PBEsol run on ReWTe3S, sheet finished: electron work function = 4.5 eV
HSE06@PBE run on Ga4TeSeS2 [P3m1], +1.5% biaxial strain in the (0001) plane finished: theoretical bandgap = 0.9 eV
LDA run on AlSc₅N₆ [C2/m] (remark: doubtful: the gap is so narrow that the bands may be crossed or inverted) finished: theoretical direct band gap = 0.620 eV
MACE-MPA-0 (machine-learned potential) run on SnGe₃Se₃Te [P4/mmm] finished: lowest zone-center optical phonon frequency (negative if imaginary) = -99.10 1/cm
HSE06 run on wurtzite CdTe [P63mc] finished: theoretical direct band gap = 1.205 eV [experiment: CdTe (wurtzite, P63mc): band gap = 1.53 eV (nanostructure, micro-photoluminescence)]
GFN1-xTB (tight binding) run on ordered Sn₀.₁₂₅Ge₀.₈₇₅ [Cm], ε_biax = -1% in the (001) plane finished: cell volume per atom = 25 Å³/atom
r2SCAN run on Sn2GeSi [P-4m2] finished: theoretical direct band gap = 0.272 eV
PBEsol run on AlInPSb [Pmm2], uniaxial strain ∥ [001]: +2.4% finished: lowest zone-center optical phonon frequency (negative if imaginary) = 63.85 1/cm
PBEsol run on natrite (Na₂CO₃), uniaxial strain ∥ [001]: +2% (remark: without LO-TO splitting) finished: highest-frequency Γ mode without LO–TO splitting = 1437 1/cm [experiment: Na2CO3 (C2/m): highest zone-centre phonon = 1425 cm⁻¹ (film, 80 K, infrared absorption)]
PBE+D3(BJ) run on Al₂O₃ [R-3], uniaxial strain ∥ [0001]: +2% finished: orientationally averaged effective hole mass (harmonic average) = 2.144 mₑ, total energy per atom referenced to zero strain = 3.561 meV/atom, uniaxial stress (+ tensile, − compressive) = 6.309 GPa
HSE06@PBE run on CdZn3O4 [Cm] finished: theoretical direct band gap = 1.956 eV [experiment: CdZn3O4 (alloy, P63mc): band gap = 2.46 eV (film, near-band-edge luminescence)]
PBEsol run on AgPtMg₂ [P4/mmm], +5.4% shear, axes [100] and [001] (remark: doubtful) finished: total energy per atom referenced to zero strain = 10.88 meV/atom
WC run on Ga₃N₂As [P3m1] finished: cell volume per atom = 15 Å³/atom
r2SCAN run on W₃TiN₂ [Imm2] finished: cell volume per atom = 12 Å³/atom
MACE-MPA-0 (machine-learned potential) run on MnGe₃S₂Se₂ [Imm2], ε_biax = -1.5% in the (001) plane finished: cell volume per atom = 20 Å³/atom
r2SCAN run on MnTe [Fm-3m], +1.5% (111) biaxial strain, out-of-plane dimension fixed (remark: not the ground state) finished: electronic DOS g(EF) = 0.350 states/eV per atom, Fermi-surface average of vF = 6.078 10⁵ m/s, spin polarisation near the Fermi level = 21.46 %, largest atomic spin magnetic moment = 4.434 μB [experiment: unstrained MnTe (NiAs type, P63/mmc): ordered moment = 5 μB (for Mn)]